First-principles data

Compound  Space group  Functional  Remark  Result  lab value
TiO2  P3_221  PBEsol  -  volume per atom 20 Å3/atom  TiO2 (P42/mnm): volume 10.38 Å³/atom (diffraction)
CoNi3B2  C2  PBE  -  electronic DOS in a window of about ±0.4 eV centered on the Fermi energy 0.827 states/eV per atom; near-E_F spin polarization -9.74 %; highest spin moment of any atom 0.315 Bohr magnetons  -
Ga3N2Bi  I-4m2  PET-OMAD-S (machine-learned potential)  -  lowest optical phonon frequency at Γ (imaginary shown as negative) 25.28 cm⁻¹  -
K2Si2O5  I4_1/a  PBEsol  doubtful  direction-averaged hole mass m_h (harmonic mean) 5.683 m₀  -